Calculated properties

DFT (r2SCAN) predicts that Ti<sub>3</sub>IrRh<sub>2</sub> [P4/mmm, #123] has an electronic density of states near the Fermi level (within about 0.2 eV) of 1.026 states/eV per atom.

DFT (LDA) gives Ba<sub>2</sub>IrPtO<sub>6</sub> [Fm-3m, #225] (remark: not the ground state; doubtful: it includes the strain energy of another functional's geometry) a ΔH<sub>f</sub> of -1.9 eV atom⁻¹.

hybrid DFT (HSE06) predicts that aluminum nitride [F-43m, #216] (uniaxially strained by +0.75% along [111]) has a calculated minimum direct energy gap of 5.491 eV. Experimentally, AlN (F-43m) has a smallest direct gap of 5.93 eV (film, spectroscopic ellipsometry).

M06 predicts that ordered ZnS<sub>0.8</sub>Te<sub>0.2</sub> [R3m, #160] has a calculated E<sub>g</sub> of 1.6 eV.